DFT results

r²SCAN gives Hf₈C₃N₂ (C2/m) an average volume per atom of 14.8 Å³/atom.

r²SCAN predicts that Li5SbO5 (C2/c) has an average volume per atom of 10.4 Å³/atom. Experiment gives Li5SbO5 (C2/m) a volume of 9.64 Å³/atom (diffraction).

r²SCAN gives ordered Mg₀.₂Zn₀.₈O (Cmc2₁) an average volume per atom of 11.8 Å³/atom.

HSE06+D3 predicts that Ge₃Te₂Se (P3̄m1) has an average volume per atom of 23.6 Å³/atom.

r²SCAN gives Er3Fe4Ge4 (Immm) an average volume per atom of 17.3 Å³/atom.

r²SCAN predicts that the silver palladium sulfide AgPd₃S₄ (P4₂/m) has an average volume per atom of 18.3 Å³/atom.

HSEsol gives Zn8Ge8Sb15Te (C2) an average volume per atom of 27.9 Å³/atom.

r2SCAN+rVV10 predicts that NaLi2ScBr6 (C2) has an average volume per atom of 26.1 Å³/atom.

HSE gives Na₂TeO₄ (sodium tellurate(VI)) (Pbcn) an average volume per atom of 13.1 Å³/atom. Experimentally, it has a volume of 13.22 Å³/atom (diffraction).

r2SCAN+rVV10 predicts that the cadmium beryllium oxide CdBeO₂ (I4̄2d) has an average volume per atom of 10.2 Å³/atom.

r²SCAN gives intermetallic YCu₁₁Al (C2/m) an average volume per atom of 13.1 Å³/atom.

r2SCAN+U+rVV10 gives MgMnTi2O6 (R3) an average volume per atom of 10.5 Å³/atom.

r²SCAN gives intermetallic Pt₂CuZn (P4/mmm) an average volume per atom of 13.8 Å³/atom.

r2SCANh predicts that ReAlGe (I4mm) has an average volume per atom of 14.1 Å³/atom.

r²SCAN predicts that BeAl₂O₄ (beryllium aluminium oxide) (Pnma) has an average volume per atom of 8.1 Å³/atom. As measured, BeAl2O4 (Pnma) has a volume of 8.16 Å³/atom (diffraction).

r2SCAN+U gives the gallium molybdenum oxide GaMoO₃ (C2/c) an average volume per atom of 13.0 Å³/atom.